| Crystal | Space group | Theory | Volume [Å³/atom] | observed |
|---|---|---|---|---|
| GdTiO3 | Pnma | r2SCAN+U | 11.9 | - |
| Hf5TaN3 | C2/m | DFT (r2SCAN) | 15.0 | - |
| Li2Pd2H | P4/mmm | r2SCAN+rVV10 | 11.3 | - |
| Sc7Rh2Te2 | Imm2 | DFT (PBEsol) | 21.3 | - |
| FeIrO4 | I41md | hybrid DFT (HSE06) | 10.5 | - |
| Ca23CrSn4O32 | P2/m | r2SCANh | 14.2 | - |
| SrTe3O8 | P42/m | HSE06+D3 | 12.8 | volume = 13.15 Å³/atom (295 K, diffraction) |
| MgNi3P2 | C2/m | DFT (r2SCAN) | 12.5 | - |
| Sb4Te3S3 | Cm | optB86b-vdW | 28.5 | - |
| GdNiSi2 | Cmcm | DFT (r2SCAN) | 16.4 | - |
| AgCuZnSnSe4 | I-4 | r2SCAN+rVV10 | 24.4 | - |
| Sr2Pb | Pnma | r2SCAN+rVV10 | 38.4 | volume = 38.47 Å³/atom (diffraction) |